First-principles data

crystal	symmetry	system	measured	theory	remark	result
Fe3AuNi8	No. 47	-	-	SevenNet-l3i5 (machine-learned potential)	-	ΔEf 0.0 eV atom⁻¹
YGa3Al4N8	No. 6	-	-	GGA-PBE	-	hole effective mass (harmonic mean over directions) 2.598 m_0
Hg5SSe2Te2	R3m	-	-	GGA-PBE	-	atomic volume 32 A^3/atom
rock-salt strontium monoselenide	No. 225	under an applied pressure of 2 GPa	SrSe (Fm-3m) at ambient pressure: volume 30.23 Å³/atom (diffraction)	r²SCAN	-	atomic volume 30 A^3/atom
ZrAgZnC2	No. 119	-2.4% equibiaxial strain in (001), other strain components zero	-	r²SCAN	-	DOS near EF (about ±0.2 eV) 0.404 states/eV per atom; energy relative to the unstrained structure 17.32 meV/atom; mean in-plane stress σ∥ (positive = tensile) -6.465 GPa
In3P2As	No. 21	-	-	PET-OMat-S (machine-learned potential)	-	shear modulus (VRH average) 29.15 GPa; Hill-averaged Young's modulus 74.12 GPa; ω_max(Γ) of the simulation cell 304.7 cm^-1; configurational energy (I-4m2 ordering taken as zero) -0.154 meV/atom
SnGe2Si3N8	No. 5	(001) biaxial strain, ε = -2.4%	-	r²SCAN	-	longest Sn bond length in the first coordination shell 1.979 angstrom; lattice strain perpendicular to the (001) planes 1.475 %
MgVAsO6	No. 8	under an applied pressure of 1.5 GPa	-	HSE	-	calculated VBM–CBM gap 3.9 eV
Ga2NP	No. 156	-	-	r²SCAN	-	ΔEf -0.3 eV atom⁻¹
LuNbSe6	No. 6	under an applied pressure of 4 GPa	-	GGA-PBEsol	-	DOS near EF (about ±0.2 eV) 0.251 states/eV per atom
Mg2PtZn	No. 123	-	-	SevenNet-l3i5 (machine-learned potential)	doubtful: it relaxed to a cell whose proportions differ from the given one's by over 8%	atomic volume 17 A^3/atom
Cs2Ba3Sr3	No. 160	uniaxially strained by +1% along [0001]	-	GGA-PBE	-	atomic volume 68 A^3/atom